We ran WC on the trigonal Ge₃SiSn₂(112̄0) surface [P3m1, No. 156] (4.2 Å slab, dangling bonds saturated with H) and found that its ionization energy is 4.95 eV.

We ran PBE+rVV10L on the alpha-cristobalite silicon(IV) oxide(001) surface [P4₃2₁2, No. 96] (8.8 Å thick film) and found that its ionization energy is 8.09 eV. In experiments on SiO2 (amorphous), the ionisation energy is 9.4 eV.

When the (112̄0) surface of rhombohedral aluminium oxide (Al₂O₃) [R3̄, No. 148] (9.6 Å thick film) is calculated with DFT-PBEsol, the ionization energy is 7.36 eV.

We ran DFT (LDA) on a two-dimensional (2D) nanosheet of rhombohedral Pt₃S₅Se [R3, No. 146] (number of layers: 2) (remark: doubtful) and found that its ionization energy is 5.78 eV.

We ran DFT-PBE on the rhombohedral GaInO₃(0001) surface [R3̄, No. 148] (18.8 Å thick film) and found that its ionization energy is 6.21 eV.

We ran revTPSS on the (112̄0) surface of hexagonal lithium cobaltate (LiCoO₂) [P6₃mc, No. 186] (7.1 Å thick film) and found that its ionization energy is 4.45 eV.

When the trigonal Cd₂S₃TeZn₂(112̄0) surface [P3m1, No. 156] (10.1 Å thick film) is calculated with PBE0+D3(BJ), the ionization energy is 5.94 eV.

We ran DFT (LDA) on the tetragonal C₅HfSi₄(100) surface [I4̄, No. 82] (14.1 Å thick film) and found that its ionization energy is 5.35 eV.

We ran PBE+D3(BJ) on a sheet of Bi4InSbTe9 [Cm] (2 layers) (remark: doubtful) and found that its ionization energy is 5.08 eV.

We ran DFT-PBE on the (110) surface of zinc telluride (ZnTe) (6.6 Å thick film) and found that its ionization energy is 5.25 eV. As measured, it has an ionisation energy of 5.76 eV ((110) face).

We ran DFT-HSE06 on a two-dimensional (2D) nanosheet of BiS₆Sb₇Se₆ (remark: doubtful) and found that its ionization energy is 5.71 eV.

When the (111) surface of cuprite (dicopper oxide) (9.7 Å thick film) is calculated with DFT (LDA), the ionization energy is 5.12 eV. Experimentally, it has an ionisation energy of 5.54 eV (cuprite, simple cubic, (111) face, 300 K, photoemission with 6 eV laser light).